Computed values

GGA-PBEsol predicts that stannite-type CuZn₂GaS₄ has a volume of 18.7 Å^3/atom. In the lab, it shows a volume of 19.03 Å³/atom (299 K, diffraction).